DFT results

MgIn$_{2}$S$_{4}$(100) (Fd-3m) with a PtCoO$_{2}$(0001) (R-3m) overlayer by r²SCAN+rVV10 with HSE06 band edges (remark: this method failed a lab check: a barrier's change between two metals on one substrate) -> electron barrier 1.12 eV, hole barrier 1.61 eV
BaMg$_{2}$Sb$_{2}$(0001) (P-3m1) with an Ir(111) (Fm-3m) overlayer by r²SCAN+rVV10 with HSE06 band edges (remark: this method failed a lab check: a barrier's change between two metals on one substrate) -> electron barrier 0.261 eV, hole barrier 0.905 eV
Pb$_{2}$O$_{3}$(100) (P2$_{1}$/c) with a Co$_{2}$MnSi(110) (Fm-3m) overlayer by r²SCAN+rVV10 with HSE06 band edges (remark: this method failed a lab check: a barrier's change between two metals on one substrate) -> electron barrier 0.954 eV, hole barrier 1.03 eV
Zn deposited on InGaAs$_{2}$(110) by r2SCAN -> interface energy 0.644 J/m²
Bi$_{2}$OS$_{2}$(001) (P4/nmm) deposited on MoS$_{2}$(0001) (P6$_{3}$/mmc) by r²SCAN+rVV10 -> work of separation 0.367 J/m², shortest distance across 3.54 Å, interface dipole -0.105 eV
CdSe(100) (F-43m)/As$_{2}$O$_{5}$(100) (P2$_{1}$2$_{1}$2$_{1}$) heterojunction by r²SCAN+rVV10 with HSE06 band edges -> valence offset (film less substrate) 1.55 eV, conduction offset (film less substrate) -0.854 eV
β-Al1.25In0.25Ga0.5O3/β-Ga2O3 on β-AlGaO3(−201) by a dielectric-dependent hybrid+SOC (remark: this method failed a lab check: barrier for holes) -> hole barrier from the first layer into the second -0.0891 eV
Ca(110) (Fm-3m) deposited on YPtSb(110) (F-43m) by r²SCAN+rVV10 -> shortest distance across 2.73 Å, interface dipole -0.753 eV
Pca21 HfO2(100) on C2/c BiVO4(010) by r²SCAN+rVV10 with HSE06 band edges -> valence offset (film less substrate) -0.779 eV, conduction offset (film less substrate) 2.12 eV
CrAu4 (I4/m) by r2SCAN -> largest atomic moment 3.78 μB, magnetisation 0.00 T, size of the spin polarisation at Fermi level 0.00 %, lead of parallel spins over the best other order -98 meV per magnetic atom; vs observed: ordered moment = 3.2 μB (Au4X structure, for Cr, literature magnetic measurement)
Fm-3m VN(100) on Pnma NiSi(111), fit 2 by r²SCAN+rVV10 -> work of separation 2.02 J/m², shortest distance across 1.89 Å, contact potential -0.867 eV
monolayer WS2 on NbC(100) by r²SCAN+rVV10 with HSE06 band edges (remark: this method failed a lab check: a barrier's change between two contacts, against spectra) -> electron barrier 0.217 eV, hole barrier 1.85 eV
AuAs$_{2}$ (Pa-3, #205) by r2SCAN -> density 9.42 g/cm³, energy above competing phases 44 meV/atom, cohesive energy 3.03 eV/atom, states at Fermi level 0.45 per eV per atom
MoLu$_{2}$O$_{6}$ (C2/c, #15) by HSE06 -> calculated least direct gap 3.19 eV, calculated band gap with spin-orbit coupling 3.18 eV
ZrB$_{2}$(10-11) (P6/mmm) deposited on NbAs$_{2}$(001) (C2/m), coincidence cell 3 by r²SCAN+rVV10 -> shortest distance across 2.14 Å, contact potential 0.0527 eV
CaF$_{2}$(110) (Fm-3m)/Sr$_{2}$PdO$_{3}$(001) (Immm) heterojunction by r²SCAN+rVV10 with HSE06 band edges -> valence offset (film less substrate) -4.29 eV, conduction offset (film less substrate) 3.17 eV